We ran PBEsol on cubic CaCl2 (Fm-3m, #225) ((001) in-plane biaxial strain of +1%) and found that its strain energy is 1.558 meV/atom and its ⟨σ_∥⟩ (tension positive) is 1.032 GPa.
When rhombohedral AlInO3 (R3m, #160) is calculated with PBEsol, the static ε_r is 10.2.
We ran r²SCAN on orthorhombic ordered Sn0.25Ge0.25Si0.5O2 (Immm, #71) ([100] axis strained by +2%, remaining dimensions unchanged) and found that its hole effective mass m_h* harmonically averaged over directions is 1.347 m_0, its strain energy is 6.090 meV/atom and its uniaxial stress (tension positive) is 10.99 GPa.
We ran Tersoff (force field) on rhombohedral ordered Ge0.2Si0.8 (R3m, #160) and found that its cell volume per atom is 20.5 Å³/atom.
Experimentally, SiTi (Pnma) has a = 6.55, b = 3.64, c = 4.99 Å (published cell of synthetic SiTi, on the paper's own axes). Experimentally, unstrained SiTi (Pnma) has a density of 4.32 g/cm³ (X-ray). When FeB-type SiTi (-1% uniaxial deformation along [100]) is calculated with LDA, the unit-cell parameter a is 6.343 angstrom, the b-axis lattice constant is 3.611 angstrom, the unit-cell parameter c is 4.940 angstrom, the density is 4.459 g cm⁻³, the average nearest-neighbor distance is 2.454 angstrom and the shortest Ti–neighbor distance in the first coordination shell is 2.527 angstrom.
We ran PBE on monoclinic ordered Sc0.8Ga0.2N (C2/m, #12) ((100) in-plane biaxial strain of -2%) and found that its hole effective mass m_h* harmonically averaged over directions is 0.438 m_0, its strain energy is 12.81 meV/atom and its ⟨σ_∥⟩ (tension positive) is -9.246 GPa.
We ran PET-OMAD-S+D3(BJ) (machine-learned potential) on tetragonal ordered Ga0.5Al0.5P (P-4m2, #115) (in the GaAlAs2 lattice) and found that its B_0 is 52 GPa.
We ran PBE on Na2TaNbO6 (P4/mmm) (+3.6% uniaxial strain along [110]) and found that its computed smallest direct gap is 2.092 eV.
When a sheet of W2S3Se (+4% biaxial strain in its plane) is calculated with MS2, the computed smallest direct gap is 1.355 eV.
When rhombohedral AgORuS (R3m, #160) is calculated with PBE, the E_f is -0.19 eV per atom.
When triclinic Bi3SSbTe5 (P1, #1) (+2.25% shear deformation between [010] and [100]) is calculated with r2SCAN+D3(BJ), the average nearest-neighbor distance is 2.929 angstrom, the shortest S–neighbor distance in the first coordination shell is 2.543 angstrom and the longest center-to-vertex distance in the S coordination polyhedron is 2.883 angstrom.
When orthorhombic ordered Ge0.375Si0.625 (Amm2, #38) is calculated with HSE06@PBE, the computed smallest direct gap is 1.120 eV.
When orthorhombic FeNbO4 (Cmcm, #63) is calculated with MACE-MPA-0 (machine-learned potential), the lowest zone-center optical phonon frequency (negative if imaginary) is 122.1 cm⁻¹.
Measurements on unstrained TeZn (F-43m) find a volume of 28.22 Å³/atom (diffraction). We ran LDA on hexagonal TeZn (P6_3mc, #186) (-0.5% uniaxial deformation along [0001]) and found that its cell volume per atom is 27.9 Å³/atom.
We ran r²SCAN on tetragonal AsCoZr (P4_2/mmc, #131) and found that its N(E) within ~0.4 eV of E_F is 0.674 states/eV per atom and its energy per atom referenced to the F-43m atomic arrangement is 503.1 meV/atom.
When Sr2TiNbO6 (P4/mmm) is calculated with PET-OMat-S (machine-learned potential), the cell volume per atom is 13.0 Å³/atom.
We ran PET-OMAD-S (machine-learned potential) on cubic Hf5N8Si (F-43m, #216) and found that its B_0 is 228 GPa.
When orthorhombic K2O2Pb (Immm, #71) is calculated with PBEsol, the density is 4.701 g cm⁻³, the average nearest-neighbor distance is 2.523 angstrom, the unit-cell parameter a is 3.591 angstrom, the b-axis lattice constant is 5.295 angstrom, the unit-cell parameter c is 11.79 angstrom and the average Pb-site bond length (4 nearest neighbors) is 2.441 angstrom.
Measurements on O2Ti (P42/mnm) find a volume of 10.38 Å³/atom (diffraction). When rutile O2Ti (P4_2/mnm, #136) is calculated with rSCAN, the cell volume per atom is 10.4 Å³/atom.
We ran HSEsol on orthorhombic Au2S4SnTl2 (Ibam, #72) and found that its computed bandgap is 1.62 eV.
When trigonal Pt7Rh3 (P3m1, #156) is calculated with PBE (remark: doubtful: it includes the strain energy of another functional's geometry), the E_f is 0.08 eV per atom.
We ran PBE on InGa3P4 (R3m) (-2.4% uniaxial strain along [1-100]) and found that its hole effective mass m_h* harmonically averaged over directions is 0.223 m_0, its strain energy is 4.693 meV/atom and its uniaxial stress (tension positive) is -2.760 GPa.
When monoclinic ordered ZnAl1.5In0.5Se4 (C2, #5) is calculated with PET-MAD-S 1.6 (machine-learned potential), the B_0 is 42 GPa.
When unstrained FNa (NaCl structure, Fm-3m) is measured, the band gap is 11.6 eV. When rock-salt FNa (Fm-3m, #225) ((001) in-plane biaxial strain of -1%) is calculated with PBE, the computed bandgap is 6.10 eV.
When trigonal ordered In0.25Ga0.25Al0.5N (P3m1, #156) (+1% uniaxial deformation along [1-100]) is calculated with PET-OMAD-S (machine-learned potential), the cell volume per atom is 12.0 Å³/atom.
We ran PBE+D3(BJ) on trigonal Au2Br2ClNa (P3m1, #156) (under an applied pressure of 2 GPa) and found that its computed bandgap is 0.00 eV.
When AuHgPb8 (C222) (-1.5% biaxial strain in the (010) plane) is calculated with PBE, the ⟨σ_∥⟩ (tension positive) is -0.544 GPa.
We ran LDA on BiSe (Fm-3m) (remark: doubtful) and found that its average electron speed at the Fermi level is 9.996 10⁵ m/s.
When trigonal As2Ge2Te5 (P-3m1, #164) ((0001) in-plane biaxial strain of -2%) is calculated with rev-vdW-DF2, the lattice strain Δd/d_0 of the (0001) planes is 2.279 %.
Experimentally, unstrained AsK3 (P63/mmc) has a density of 2.14 g/cm³. We ran PBEsol on cubic AsK3 (Fm-3m, #225) ((110) in-plane biaxial strain of -1%) and found that its density is 2.502 g cm⁻³, its average nearest-neighbor distance is 3.441 angstrom, its shortest K–neighbor distance in the first coordination shell is 3.439 angstrom, its longest center-to-vertex distance in the K coordination polyhedron is 3.482 angstrom and its lattice strain Δd/d_0 of the (110) planes is 0.461 %.
When VNiSi (F-43m) (+3.38% shear strain between [001] and [110]) is calculated with r²SCAN, the N(E) within ~0.2 eV of E_F is 1.087 states/eV per atom, the average electron speed at the Fermi level is 1.532 10⁵ m/s, the spin polarisation near the Fermi level is 95.12 % and the largest single-site spin moment (m_max) is 0.948 μB.
When WC-type NNb is calculated with MS2, the N(E) within ~0.2 eV of E_F is 0.087 states/eV per atom.